Computed values

r²SCAN run on TiCo2Sn intermetallic in No. 123 finished: electronic DOS in a window of about ±0.2 eV centered on the Fermi energy = 0.190 states/eV per atom, mean Fermi velocity ⟨vF⟩ = 5.500 10⁵ m/s, spin polarisation near the Fermi level = 83.00 %, largest single-site spin moment (m_max) = 1.227 Bohr magnetons [experiment: TiCo2Sn (Fm-3m): ordered moment = 1.03 μB (for Co, Moment per Co)]
HSE06 run on SrAu2Ag2 in I4/mmm finished: electronic DOS in a window of about ±0.2 eV centered on the Fermi energy = 0.313 states/eV per atom
PBEsol run on TaAlB (tantalum aluminum boride) in No. 63, (100) surface, d_slab = 6.6 Å finished: electronic DOS in a window of about ±0.2 eV centered on the Fermi energy = 0.594 states/eV per atom
vdW-DF-C09 run on RuO2 (ruthenium oxide) in No. 12, (110) surface, d_slab = 9.0 Å finished: electronic DOS in a window of about ±0.2 eV centered on the Fermi energy = 0.528 states/eV per atom
PBEsol run on TaNb5Mo6 intermetallic in No. 71, (001) surface, d_slab = 20.3 Å finished: electronic DOS in a window of about ±0.2 eV centered on the Fermi energy = 0.724 states/eV per atom
r²SCAN run on BaLa2Co intermetallic in No. 164, (11-20) surface, d_slab = 10.1 Å finished: electronic DOS in a window of about ±0.2 eV centered on the Fermi energy = 1.286 states/eV per atom
PBEsol run on La2Rh2Pd in P4/mbm finished: electronic DOS in a window of about ±0.2 eV centered on the Fermi energy = 0.466 states/eV per atom
PBEsol run on Pt2Ag5 intermetallic in No. 12, (100) surface, d_slab = 8.9 Å (remark: doubtful) finished: electronic DOS in a window of about ±0.2 eV centered on the Fermi energy = 0.316 states/eV per atom
HSE12s run on Ta2VW3 in P4/mmm finished: electronic DOS in a window of about ±0.2 eV centered on the Fermi energy = 0.711 states/eV per atom
r²SCAN run on SrMgPd intermetallic, (100)-oriented film, ~8 Å thick, outermost Pd replaced by Si finished: electronic DOS in a window of about ±0.2 eV centered on the Fermi energy = 0.542 states/eV per atom
HSE06 run on TaPtZn2 intermetallic in No. 99, (110) surface, d_slab = 6.0 Å finished: electronic DOS in a window of about ±0.2 eV centered on the Fermi energy = 0.384 states/eV per atom
HSE06 run on NiAg8 intermetallic in No. 139, (110) surface, d_slab = 12.0 Å finished: electronic DOS in a window of about ±0.2 eV centered on the Fermi energy = 0.228 states/eV per atom
SG4 run on AuCu2Zn intermetallic, (100)-oriented film, ~8 Å thick, outermost Au replaced by Hg (remark: doubtful) finished: electronic DOS in a window of about ±0.2 eV centered on the Fermi energy = 0.281 states/eV per atom
BLYP run on Mg4La5Al in P4/mmm finished: electronic DOS in a window of about ±0.2 eV centered on the Fermi energy = 1.017 states/eV per atom
PBEsol run on RhNi3, (100) film, about 8 Å thick ({0001} on the underlying hexagonal axes), with Fe for the outermost Ni finished: electronic DOS in a window of about ±0.2 eV centered on the Fermi energy = 1.200 states/eV per atom, spin polarisation near the Fermi level = -21.84 %, largest single-site spin moment (m_max) = 2.755 Bohr magnetons
r²SCAN run on VMo4 intermetallic in No. 12, (010) surface, d_slab = 8.7 Å finished: electronic DOS in a window of about ±0.2 eV centered on the Fermi energy = 0.801 states/eV per atom